DFT (r2SCAN) run on LaIrGe3 (space group I4mm), biaxial ε∥ = -1%, (001) plane finished: calculated band gap = 0.00 eV; vs experiment: unstrained LaIrGe3 (I4mm): band gap = 0 eV (a metal, no gap)
DFT (LDA) run on La3Ti2AlO9 (space group P4/mmm) finished: calculated band gap = 0.00 eV